Calculated properties

TaVC2 [P4/mmm], (110) surface, 8.6 Å film
functional: PW91
DOS within ~0.2 eV of EF: 0.548 states/eV per atom

Cd3Se2S(010) surface [Cmc21, no. 36], 11.0 Å thick film
functional: r²SCAN
average nearest-neighbor distance ⟨dNN⟩: 2.548 Å
extent of the slab's atomic coordinates along the surface normal: 9.180 Å
shortest interatomic distance: 2.423 Å

alpha-ZrSi(100) surface [Pnma, no. 62], 13.9 Å thick film
functional: PBEsol
average nearest-neighbor distance ⟨dNN⟩: 2.566 Å
extent of the slab's atomic coordinates along the surface normal: 12.32 Å
shortest interatomic distance: 2.425 Å

ordered In0.8Ga0.2P [Imm2, no. 44]
functional: PBEsol
electron effective mass: 0.06 m0

AlSe [C2/m, no. 12], 2D sheet, 1L
functional: rev-vdW-DF2
theoretical band-gap energy: 1.65 eV

Ni2CoO3 [P-3m1, no. 164], neutral V_Co, 24-site supercell
functional: PBEsol
DOS within ~0.4 eV of EF: 0.987 states/eV per atom
degree of spin polarisation around EF: -29.58 %
total magnetization of the cell: 17.71 μ_B
largest local magnetic moment (spin contribution): 2.206 μ_B

MgSc2Ga2 [P4/mbm], Cd substituting for Ga, 25% Cd
functional: PBEsol
DOS within ~0.4 eV of EF: 0.755 states/eV per atom

K3Cl2Br [P-6m2], neutral Br interstitial, 24-atom cell
functional: LAK
remark: doubtful
total magnetization of the cell: 0.333 μ_B
largest local magnetic moment (spin contribution): 0.097 μ_B

γ-GaSe [R3m], sheet, 1 layer
functional: HSE06@PBE
theoretical band-gap energy: 2.85 eV
experiment: GaSe (R3m): band gap 3.0 eV (film, doped, 2 layers, 77 K, Scanning tunnelling spectroscopy)

rock-salt TaC(110) surface [Fm-3m, no. 225], 7.9 Å thick film
functional: LDA
electron work function: 4.09 eV
experiment: TaC (Fm-3m): work function 3.93 eV (298 K)

GaF3 [R-3c], Cd substituting for Ga, 1 in 8
functional: mBJ
total magnetization of the cell: 1 μ_B
largest local magnetic moment (spin contribution): 0.159 μ_B

NiCoFe(001) surface [P2/m, no. 10], 12.3 Å thick film
functional: PBE
electron work function: 4.91 eV

BiKF6 [Ia-3, no. 206], neutral V_Bi, 32-site supercell
functional: PBE
mean radial shift ⟨Δr⟩ of the defect's first neighbours (negative if inward): -0.470 Å
maximum host-atom displacement: 1.263 Å

SrB6(110) surface [Pm-3m, no. 221], 11.9 Å thick film
functional: SCAN
theoretical band-gap energy: 0.00 eV
experiment: bulk SrB6 (cubic hexaboride, Pm-3m): band gap 1.15 eV (single crystal, ARPES)

ReBaO3 [Pm-3m, no. 221]
functional: AM05
DOS within ~0.4 eV of EF: 0.541 states/eV per atom

InSbSTe2 [R3m], sheet, 3 layers
functional: PBE+D3
remark: doubtful
E_vac − E_VBM: 5.11 eV

ordered W0.5Mo0.5Se1.5Te0.5 [P3m1, no. 156], neutral V_Se (site 6 of 6), 36-atom host supercell, chemical potentials taken from the elemental phases
functional: r2SCAN+D3(BJ)
formation enthalpy: 3.35 eV

Al3NP2 [C222, no. 21], neutral N_P (site 1 of 3), 24-site supercell
functional: PBEsol
mean radial shift ⟨Δr⟩ of the defect's first neighbours (negative if inward): -0.301 Å
maximum host-atom displacement: 0.319 Å

NiSi2 [Fm-3m, no. 225]
functional: PET-OMAD-S (machine-learned potential)
V/N: 13.1 A^3/atom
experiment: volume 13.17 Å³/atom (diffraction)

Ca6PBiCl6 [P4/mmm]
functional: PBE
unit-cell parameter a: 5.889 Å
unit-cell edge length c: 11.73 Å

ZrSSe [P3m1], sheet, 3 layers
functional: PBE+D3(BJ)
remark: doubtful
EA: 5.30 eV

PtCo2Fe3 [P4/mmm, no. 123]
functional: SevenNet-0 (machine-learned potential)
minimum optical phonon frequency ω_min at the Γ point (imaginary modes negative): 69.14 1/cm

PdNi3GeSi [P21/m], (010) surface, 5.6 Å film
functional: LDA
electron work function: 4.90 eV

NiCo2Si6(100) surface [Immm, no. 71], 7.6 Å thick film
functional: PBE
average nearest-neighbor distance ⟨dNN⟩: 2.320 Å
extent of the slab's atomic coordinates along the surface normal: 5.881 Å
shortest interatomic distance: 2.291 Å